Compound & Symmetry & System & observed & Method & Remark & Result \\
\hline
Cu2ZnSiTe4 & #1 & - & - & PBEsol & - & median energy of the optical transitions 2.967 eV; energy relative to the I-42m order 4.323 meV/atom \\
Hf3Sn & #63 & - & - & HSE06 & doubtful: it includes the strain energy of another functional's geometry & energy of formation -0.25 eV/atom \\
CaPd5AlGa & #65 & - & - & MS2 & doubtful: it includes the strain energy of another functional's geometry & energy of formation -0.72 eV/atom \\
ordered Mg0.125Zn0.875O & #8 & ε_biax = +1.6% in the (100) plane, all other strains zero & - & r2SCAN & - & computed band gap 1.46 eV \\
rock-salt AlN & - & -1% strain applied along the [110] axis & - & PET-MAD-S 1.6 (machine-learned potential) & - & energy relative to the unstrained cell 1.319 meV/atom; uniaxial stress, positive in tension -5.133 GPa \\
Zr4NiPdGe2Si2 & #8 & - & - & r2SCAN & - & volume 16.9 Å³/atom \\
TaSbRh6 & #123 & - & - & PBEsol & - & density of states within about 0.2 eV of the Fermi level 0.603 states/eV per atom \\
CsCrSe2 & R-3m & - & - & WC & - & bulk modulus 49 GPa \\
Sc3Ru2Ga & P4/mmm & +2% biaxial strain in the (001) plane & - & PBEsol & - & density of states within about 0.2 eV of the Fermi level 0.496 states/eV per atom; energy relative to the unstrained cell 8.538 meV/atom; mean in-plane stress, positive in tension 3.793 GPa \\
Ag3Pd5 & #8 & - & - & MACE-MPA-0 (machine-learned potential) & - & energy of formation -0.03 eV/atom \\
MgIr2Si2 & Pmmn & - & - & MS1 & - & density of states within about 0.2 eV of the Fermi level 0.287 states/eV per atom \\
ordered Rb0.5Li1.5S & #12 & (100) plane strained biaxially by +2.25% & - & r2SCAN & - & energy relative to the unstrained cell 2.596 meV/atom; mean in-plane stress, positive in tension 1.135 GPa \\
β-tridymite SiO2 & P63/mmc & - & SiO2 (P42/mnm): optical gap 8.75 eV (single crystal, 290 K, optical absorption threshold) & DSH & - & computed smallest direct gap 10.56 eV \\
Fe2PtPd3Ir2 & #47 & - & - & r2SCAN & - & density of states within about 0.2 eV of the Fermi level 0.766 states/eV per atom; spin polarisation near the Fermi level 20.37 %; largest spin moment on one atom 3.435 μB \\
WSn3S2Se6 & #10 & - & - & rev-vdW-DF2 & - & energy of formation -0.33 eV/atom \\
CsMnCoCl6 & #149 & - & - & MACE-MPA-0 (machine-learned potential) & - & elastic constant C44 5.17 GPa; Poisson's ratio (Hill average) 0.320; longitudinal speed of sound in a polycrystal 3.055 km/s; transverse speed of sound in a polycrystal 1.573 km/s; elastic Debye temperature 166.4 K \\
chalcopyrite ZnSnAs2 & - & +2.4% strain applied along the [110] axis & - & r2SCAN & - & energy relative to the unstrained cell 4.032 meV/atom; uniaxial stress, positive in tension 2.130 GPa \\
Sn2CrTe2F2 & #115 & (001) plane strained biaxially by +4.5% & - & HSE06 & not the ground state & largest spin moment on one atom 3.855 μB \\
Pd2Sn3 & #194 & - & - & HSE06 & - & volume 21.4 Å³/atom \\
Mg3CuZn2CdSi2 & Amm2 & - & - & r2SCAN & - & density 4.689 g/cm³; mean distance to the nearest neighbour 2.599 Å; lattice constant a 4.064 Å; lattice constant b 11.18 Å; lattice constant c 6.792 Å; mean distance from the Mg site to its 15 nearest neighbours 3.104 Å \\
NaMnHf2F11 & #12 & - & - & PBE+U & - & net moment 0.33 μB/atom \\
Zr2IrNi3Si4 & #115 & ε_biax = +1% in the (001) plane, all other strains zero & - & TPSS & - & density of states within about 0.2 eV of the Fermi level 0.410 states/eV per atom \\
InAl3N2P2 & #156 & - & - & LAK & - & mean electron mass 0.20 m_e \\
Mo3VSe4Te4 & #6 & - & - & r2SCAN+rVV10 & - & lattice constant a 5.935 Å; lattice constant b 3.432 Å; lattice constant c 13.74 Å; density 6.919 g/cm³; mean distance to the nearest neighbour 2.574 Å; β of the conventional cell 92.37 ° \\